{"formula": "Cd1 S4 Sc2", "sg": "I-4", "xc": "HSE03", "calculated smallest direct gap [eV]": 3.557, "observed": "Cd1 S4 Sc2 (spinel, Fd-3m): band gap = 2.3 eV"}
{"formula": "NaCl-type thallous iodide", "xc": "r2SCAN+rVV10", "calculated smallest direct gap [eV]": 2.283, "observed": "TlI (Cmcm): band gap = 2.8 eV"}
{"formula": "ordered AlAs0.5P0.5", "sg": "P3m1", "xc": "GW (G₀W₀@LDA)", "calculated smallest direct gap [eV]": 2.314}
{"formula": "Bi1 Sb3 Se1 Te5", "sg": "Cm", "case": "-3% biaxial strain in the (001) plane, other dimensions held", "xc": "HSE03", "calculated smallest direct gap [eV]": 0.298}
{"formula": "GaAlO3", "sg": "Cm", "xc": "GGA-PBE", "calculated smallest direct gap [eV]": 3.374, "observed": "GaAlO3 (alloy, R-3c): band gap = 6.45 eV (film, XPS energy-loss onset)"}
{"formula": "Ga3 In9 S5 Se6 Te1", "sg": "P31m", "case": "-3% biaxial strain in the (0001) plane", "xc": "r2SCAN+rVV10", "calculated smallest direct gap [eV]": 1.554}
{"formula": "Al1 In1 O3", "sg": "R32", "case": "on the lattice of InGaO3", "xc": "SCAN", "calculated smallest direct gap [eV]": 2.627}
{"formula": "CdPtCl6", "sg": "R-3", "xc": "HSE06@PBE", "calculated smallest direct gap [eV]": 2.733}
{"formula": "Ba1 O6 Sn1 Ti2", "sg": "P4/mmm", "xc": "GGA-PBEsol", "calculated smallest direct gap [eV]": 1.005}
{"formula": "Ba1 Ca1 Hf2 O6", "sg": "P4/mmm", "case": "on the lattice of BaSrHf2O6", "xc": "mBJ", "calculated smallest direct gap [eV]": 5.411}
{"formula": "Al2 Ga1 O6 Sc1", "sg": "R3", "xc": "GGA-PBEsol", "calculated smallest direct gap [eV]": 4.270}
{"formula": "Cs2TeBr3I3", "sg": "R3m", "xc": "HSE06@PBE", "calculated smallest direct gap [eV]": 2.619}
{"formula": "Al2 As3 Ga3 Sb2", "sg": "Imm2", "xc": "HSE06@PBE", "calculated smallest direct gap [eV]": 1.014}
{"formula": "ordered ZnS0.5Se0.5", "sg": "P3m1", "xc": "LDA", "calculated smallest direct gap [eV]": 1.448}
{"formula": "rock salt barium monoxide", "sg": "Fm-3m", "case": "at 4 GPa", "xc": "r²SCAN", "calculated smallest direct gap [eV]": 2.222, "observed": "BaO (NaCl type, Fm-3m) at ambient pressure: smallest direct gap = 3.98 eV (single crystal, 2 K, direct gap at X point)"}
{"formula": "lanthanum platinum bismuthide", "sg": "F-43m", "case": "on the lattice of DyPtBi", "xc": "HSE", "calculated smallest direct gap [eV]": 0.526}